formula  space group  system  functional  volume [Å³/atom]  lab value
15R-SiC  -  -  PET-OMAD-S (machine-learned potential)  10.3  SiC (P3m1): volume 10.35 Å³/atom (diffraction)
HgCl  I4/mmm, No. 139  -  rev-vdW-DF2  27.6  volume 27.35 Å³/atom (diffraction)
GeSiC2  R3m, No. 160  +1% (11-20) biaxial strain  GFN1-xTB (tight binding)  12.0  -
RbNaSe  F-43m, No. 216  -  SCAN  35.6  -
Pd2Au3Ag  C2/m  -  EAM (force field)  16.1  -
Sn2SSe  R-3m  R-3m order with 38% unlike pairs  PET-OMAD-S (machine-learned potential)  24.9  -
Hf2Zr3O10  R-3m  -  MACE-MPA-0 (machine-learned potential)  11.2  -
Y2ZrSiO7  Cm  -  MACE-MPA-0 (machine-learned potential)  15.1  -
Zr2AgCuSi4  P-4m2, No. 115  +1% [110] uniaxial strain  DFT (LDA)  15.6  -
cubic Laves phase YAl2  -  +1% (001) biaxial strain  DFT-PBEsol  20.4  -
Ta3PbS6  P63/mcm, No. 193  -  MACE-MPA-0 (machine-learned potential)  22.5  -
Ce2YLuO6  P3m1, No. 156  -  SevenNet-0 (machine-learned potential)  14.4  -
double perovskite Ba2FeMoO6  -  under 4.5 GPa pressure  DFT-PBE  13.0  Ba2FeMoO6 (Fm-3m) at ambient pressure: volume 13.13 Å³/atom (diffraction)
NaCu7O4  P2/m, No. 10  -  MACE-MPA-0+D3(BJ) (machine-learned potential)  13.4  -
LiAg3  P63/mmc, No. 194  -  revPBE  17.5  -
SnSi2Ge3  Cm, No. 8  chemically ordered, Cm  GFN1-xTB (tight binding)  24.5  -
delta-HfN  -  -  DFT (r2SCAN)  11.5  volume 11.53 Å³/atom (diffraction)
TmYAg2  Fm-3m, No. 225  +1.5% (111) biaxial strain  DFT-PBE  24.7  -
YErV2O8  I-4, No. 82  +1.5% (001) biaxial strain  DFT-PBEsol  11.8  -
pyrite-type PtSb2  -  -  DFT (r2SCAN)  22.9  volume 22.28 Å³/atom (diffraction)
Fe2RuNi  P2/m, No. 10  -  DFT-PBEsol  11.4  -
SnReS2Se2  P-6m2, No. 187  -  PBE+D3(BJ)  20.9  -
PbSnP2  R3m, No. 160  -  DFT-PBE  32.9  -
Ti4MoAl3  Cm  -3% biaxial strain in the (100) plane  PET-OMAD-S (machine-learned potential)  15.2  -